First-principles data

| Compound | Symmetry | Case | Theory | Calculated band gap [eV] | experiment |
|---|---|---|---|---|---|
| orthorhombic ordered Mg$_{0.2}$Cd$_{0.4}$Hg$_{0.4}$Te | Imm2 | (100) slab, 9.2 Å film | HSE12s | 1.87 | - |
| AuSb | Fm-3m | (110) surface, 4.0 Å film | HSE06 | 0.00 | - |
| MgZn2-type Cd$_{2}$Yb | - | (10$\bar{1}$0) slab, 5.1 Å film | PBEsol | 0.00 | - |
| Ga2I3 | P21/c | - | HSE03 | 2.57 | - |
| orthorhombic SnSi$_{2}$Ge$_{3}$ | C222$_{1}$ | - | B3PW91 | 1.35 | - |
| orthorhombic HfCo$_{2}$Si$_{2}$ | Fmmm | - | HSE06 | 0.00 | - |
| tetragonal ordered W$_{0.625}$Mo$_{0.375}$ | P4/mmm | - | HSE06 | 0.00 | - |
| trigonal strontium metaniobate | P$\bar{3}$1m | - | B1WC | 5.29 | SrNb2O6 (P21/c): band gap 4.18 eV (powder, UV-vis diffuse reflectance absorption edge) |
| orthorhombic Al$_{2}$Pt$_{3}$Ni$_{3}$ | Fmmm | - | WC | 0.00 | - |
| monoclinic TiZrHfTe$_{3}$Se$_{3}$ | Cm | - | HSE06+D3(BJ) | 0.00 | - |
| orthorhombic Sn$_{2}$Pd$_{8}$Pt | Immm | (001) slab, 11.8 Å film | HSE06 | 0.00 | - |
| InSiTe3 | P-31m | - | GW (G₀W₀@r2SCAN) | 1.07 | - |
| orthorhombic MoHfGe | Pnma | - | WC | 0.00 | - |
| CuPd$_{2}$Zr | - | thin (100)-oriented layer, about 8 Å thick ({110} on the underlying tetragonal axes), with Au for the outermost Cu | r2SCAN | 0.00 | - |
| Ca2AuGa | Amm2 | - | PBEsol | 0.00 | - |
| tetragonal NbHf$_{2}$Te$_{2}$ | I4/mmm | 2D form, 1 layer | PBEsol+DMFT | 0.00 | - |